According to PBEsol, MgAgZn2 intermetallic [I4/mmm, tetragonal] has a volume of 15.7 Å3/atom.

According to PBEsol, FeCo2Ga [Fm-3m] (+1.6% biaxial strain in the (001) plane) has a volume of 11.3 Å3/atom. As measured, unstrained FeCo2Ga (Fm-3m) has a volume of 11.80 Å³/atom (diffraction).

According to PET-OMat-S (machine-learned potential), PtPdMg2Sr2Si4 [C222, orthorhombic] (+1.5% (100) biaxial strain) has a volume of 20.2 Å3/atom.

At the r²SCAN+D3(BJ) level, alpha-nitrogen [Pa-3, cubic] (remark: doubtful: two programs disagree under rev-vdW-DF2) shows a volume of 19.7 Å3/atom.

According to r2SCAN, SrHgCu2As2 (strontium mercury copper arsenide) [P-3m1, trigonal] has a volume of 20.0 Å3/atom.

According to r2SCAN, Zn2Cd3Se3STe [Cm, monoclinic] has a volume of 26.6 Å3/atom.

At the rVV10 level, CrRh3 intermetallic [Pm-3m, cubic] shows a volume of 13.9 Å3/atom.

At the HSE12 level, Ir2In2B (iridium indium boride) [Immm, orthorhombic] shows a volume of 15.7 Å3/atom.

At the MACE-MPA-0 (machine-learned potential) level, MgLa2TiO6 (magnesium lanthanum titanium oxide) [C2/m, monoclinic] shows a volume of 12.4 Å3/atom. When MgLa2TiO6 (P21/c) is measured, the volume is 12.10 Å³/atom (diffraction).

According to optPBE-vdW, Cd2MnI6 (cadmium manganese iodide) [P-31m, trigonal] has a volume of 37.1 Å3/atom.

At the optB88-vdW level, WTe2 (tungsten ditelluride) [R3m, rhombohedral] shows a volume of 26.9 Å3/atom.

At the r²SCAN+D3(BJ)-ATM level, D0a Cu3Ti (-2% axial strain in the [010] direction) shows a volume of 12.4 Å3/atom.

At the PBEsol level, Ba2Au intermetallic [P-3m1, trigonal] shows a volume of 47.1 Å3/atom.

According to vdW-DF-cx, vanadium aluminum carbide MAX phase [P6_3/mmc, hexagonal] (-1% (10-10) biaxial strain) has a volume of 11.6 Å3/atom.

At the WC level, ZnBa3N2O [P4/mmm, tetragonal] shows a volume of 21.7 Å3/atom.

According to LDA, CaCu2Si2 (calcium copper silicide) [Fmmm, orthorhombic] has a volume of 15.2 Å3/atom. Measurements on CaCu2Si2 (I4/mmm) find a volume of 16.32 Å³/atom (diffraction).

According to PBEsol, In3ZnAsTe4 [P1, triclinic] has a volume of 31.7 Å3/atom.

According to MACE-MPA-0 (machine-learned potential), Sn3PbTeSe3 [Amm2, orthorhombic] has a volume of 30.1 Å3/atom.

At the optB88-vdW level, CoCuAl2 intermetallic [Pmc2_1, orthorhombic] shows a volume of 12.7 Å3/atom.

According to r2SCAN, TaIrRhNi intermetallic [Pmmm, orthorhombic] has a volume of 13.9 Å3/atom.

At the PET-OMat-S (machine-learned potential) level, Mo3CuAl2 intermetallic [P2/m, monoclinic] shows a volume of 14.9 Å3/atom.

At the GFN1-xTB (tight binding) level, NbMoSSe3 [P3m1] (remark: doubtful: it relaxed to a cell whose proportions differ from the given one's by over 8%) shows a volume of 18.2 Å3/atom.

According to HSE06, Cu2HfS3 [C2/m] has a volume of 19.2 Å3/atom.

At the r2SCAN level, Zr3Hf2AlC2 (zirconium hafnium aluminum carbide) [P3m1, trigonal] shows a volume of 17.7 Å3/atom.